Q: What does HSE06@PBE give for the (11-20) surface of CdZnSeTe (R3m) (6.6 Å film)?
A: The calculated band gap is 2.26 eV.

Measurements on bulk BiSb3Te6 (alloy, R-3m) find a band gap of 0.17 eV (FTIR absorption edge).
Q: What does PBE+D3(BJ) give for an isolated sheet of BiSb3Te6 (Cm) (1 layer)?
A: The calculated band gap is 0.81 eV.

Q: What does HSE06@PBE give for a tetragonal gamma-lithium aluminate(001) slab (7.9 Å film)?
A: The calculated band gap is 5.40 eV.

When bulk CdCl2 (phase not stated) is measured, the band gap is 6.7 eV (35 K, approximate, onset of interband transition above exciton peak, reflectance).
Task: estimate the PBE0@PBE result for an isolated sheet of CdCl2 (cadmium chloride) (P-4m2) (1 layer).
Answer: calculated band gap 5.88 eV

In the lab, In0.5Ga0.5P (R3m) shows a band gap of 1.8 eV (CuPt-ordered, 298 K, spontaneously ordered sample, approximate value).
Q: What does DFT-LDA give for CuPt-ordered In0.5Ga0.5P (R3m) (remark: doubtful: the result may owe much to the strain of another method's geometry)?
A: The calculated band gap is 0.53 eV.

Task: estimate the GW (G0W0@PBE) result for TiGeO4 (Pnc2).
Answer: calculated band gap 4.19 eV

When bulk Sn3N4 (Fd-3m) is measured, the band gap is 1.6 eV (powder, soft X-ray absorption and emission spectroscopy).
Task: estimate the PBEsol+D3 result for a β-tin nitride(0001) slab (8.7 Å film).
Answer: calculated band gap 0.00 eV

Task: estimate the HSE06@PBE result for an isolated sheet of MoSeTe (P3m1) (4 layers).
Answer: calculated band gap 0.97 eV

Q: What does GW (G0W0@PBEsol) give for CdI2-type MgI2 (P-3m1)?
A: The calculated band gap is 5.16 eV.

Q: What does GGA-PBEsol give for the (11-20) surface of RbCd4As3 (R-3m) (11.2 Å film)?
A: The calculated band gap is 0.00 eV.

In the lab, bulk ZrN (NaCl type, Fm-3m) shows a band gap of 0 eV (a metal, no gap).
Task: estimate the GGA-PBEsol result for a rock-salt zirconium nitride(001) slab (11.5 Å film).
Answer: calculated band gap 0.00 eV

Task: estimate the PBE0@PBE result for an ordered Hf0.5Zr0.5O2(010) slab (Pmmn) (7.1 Å film).
Answer: calculated band gap 6.14 eV

Q: What does r2SCAN+rVV10 give for Fe2BaS4 (I4/m)?
A: The calculated band gap is 0.00 eV.

Task: estimate the DFT-LDA result for a PbMg(001) slab (Pmma) (5.3 Å film).
Answer: calculated band gap 0.00 eV

When GaTe0.5Se0.5 (alloy, monoclinic, C2/m) is measured, the band gap is 1.8 eV (nanostructure, photoluminescence).
Q: What does HSE06@PBE give for an isolated sheet of ordered GaTe0.5Se0.5 (P63mc) (2 layers)?
A: The calculated band gap is 1.62 eV.

Q: What does HSE give for an ordered AlP0.5As0.5(11-20) slab (R3m) (5.9 Å film)?
A: The calculated band gap is 0.94 eV.

When bulk HfO2 (amorphous) is measured, the band gap is 5.7 eV (electron energy loss spectroscopy).
Q: What does HSE06@PBE give for the (100) surface of HfO2 (P42/nmc) (7.1 Å film)?
A: The calculated band gap is 5.49 eV.

Task: estimate the HSEsol result for the (010) surface of orthorhombic Sr2Si (Pnma) (10.3 Å film).
Answer: calculated band gap 0.42 eV

Task: estimate the rSCAN result for ordered InGa0.5Al0.5Se3 (Cm).
Answer: calculated band gap 1.29 eV

Task: estimate the SCAN result for a (001) thin film of HfGe2 (hafnium digermanide) (about 9 Å thick, with Lu for the outermost Hf).
Answer: calculated band gap 0.00 eV

In experiments on AgGaSe2 (I-42d), the band gap is 1.83 eV.
Q: What does HSE06@PBE give for chalcopyrite silver gallium selenide?
A: The calculated band gap is 1.27 eV.

Task: estimate the DFT-LDA result for the (010) surface of La2CdSi (Amm2) (6.8 Å film).
Answer: calculated band gap 0.00 eV

Task: estimate the GGA-PBEsol result for AgCuRu2 (P2/m).
Answer: calculated band gap 0.00 eV

Experiment gives bulk ZrO2 (tetragonal, P42/nmc) a band gap of 5.8 eV.
Q: What does GGA-PBEsol give for the (100) surface of ZrO2 (zirconia) (P42/nmc) (7.2 Å film)?
A: The calculated band gap is 3.54 eV.